Simulation summary

DFT-PBEsol gives In4GaAs2Sb3 [R3m] an elastic stiffness constant C44 of 21.08 GPa, a polycrystalline Poisson's ratio ν (Hill average) of 0.295, a Vickers hardness H_V from an empirical formula of 3.462 GPa, a polycrystalline longitudinal elastic wave velocity v_l of 3.747 km s⁻¹, a polycrystalline transverse sound velocity of 2.019 km s⁻¹ and a Debye temperature from elastic constants of 214.0 K.

MACE-MPA-0 (machine-learned potential) predicts that tetragonal HfNiSi [I4/mmm, no. 139] has an elastic stiffness constant C44 of 93.67 GPa, a polycrystalline Poisson's ratio ν (Hill average) of 0.270, a polycrystalline longitudinal elastic wave velocity v_l of 5.251 km s⁻¹, a polycrystalline transverse sound velocity of 2.949 km s⁻¹ and a Debye temperature from elastic constants of 396.5 K.

PET-OMAD-S (machine-learned potential) predicts that rhombohedral Mo2Si3C5 [R3m, no. 160] has an elastic stiffness constant C44 of 57.96 GPa, a polycrystalline Poisson's ratio ν (Hill average) of 0.320, a polycrystalline longitudinal elastic wave velocity v_l of 8.233 km s⁻¹, a polycrystalline transverse sound velocity of 4.234 km s⁻¹ and a Debye temperature from elastic constants of 631.1 K.

Measurements on PdTe2 (P-3m1) find a Debye temperature of 202 K (trigonal CdI2 type, single crystal, calorimetric, thermal relaxation calorimetry). PET-OMAD-S (machine-learned potential) predicts that merenskyite (palladium ditelluride) has an elastic stiffness constant C44 of 31.31 GPa, a polycrystalline Poisson's ratio ν (Hill average) of 0.335, a polycrystalline longitudinal elastic wave velocity v_l of 3.666 km s⁻¹, a polycrystalline transverse sound velocity of 1.826 km s⁻¹ and a Debye temperature from elastic constants of 212.2 K.